Calculated properties

Compound  Space group  System  Method  Remark  Theoretical band gap [eV]  measured
Ba6Al3InO12  Amm2, orthorhombic  -  r2SCANh  -  2.43  -
V6Mo  C2/m, monoclinic  (100) surface plane, 8.9 Å film  hybrid DFT (HSE06)  -  0.00  -
KBiS2  P-3m1, trigonal  (10-10) surface plane, 14.0 Å film  DFT (PBEsol)  -  1.46  KBiS2 (R-3m): optical gap = 1.55 eV (at room temperature, by diffuse reflectance, on a powder)
NbRh  Pmma, orthorhombic  (100) surface plane, 13.6 Å film  DFT (r2SCAN)  -  0.00  bulk NbRh (phase not stated): band gap = 0 eV (a metal, no gap)
Y4CSn2  I4/mmm, tetragonal  -  HISS  -  0.00  -
AsSeCl  P21/m, monoclinic  2D form, 1 layer  GW (G0W0@PBEsol)  -  2.39  -
Y2Ge3N4O3  -  (100) film, about 8 Å thick (on the ordered crystal's own axes), with P for the outermost N  hybrid DFT (HSE06)  -  0.73  -
MgYbGa4  P-6m2  (11-20) surface, 4.4 Å film  DFT (r2SCAN)  -  0.00  -
MgZr3  Pmmn, orthorhombic  -  HSE12s  -  0.00  -
β-TeO3  -  (10-10) surface plane, 4.3 Å film  DFT (PBEsol)  doubtful: the cells may differ in a second way, such as a distortion that only some of them made, so their differences needn't come from the stated change  1.51  bulk TeO3 (R-3c): optical gap = 3.1 eV (at an unstated temperature, by diffuse reflectance)
Po2SO3  Pn-3m, cubic  -  N12-SX  -  1.38  -
SnSi8C  R3m  -  DFT-LDA  -  0.00  -
chalcopyrite CdSiAs2  I-42d, tetragonal  -  HISS  -  1.82  band gap = 1.55 eV (chalcopyrite, 298 K, direct)
VSiSb  P4/nmm, tetragonal  (100) surface plane, 5.3 Å film  r2SCAN+rVV10  -  0.00  -
RuCo2Ni2Al5  Amm2, orthorhombic  (010) surface plane, 8.0 Å film  hybrid DFT (HSE06)  -  0.00  -
HfCl2  Cm, monoclinic  -  HSE06+D3(BJ)  -  1.35  -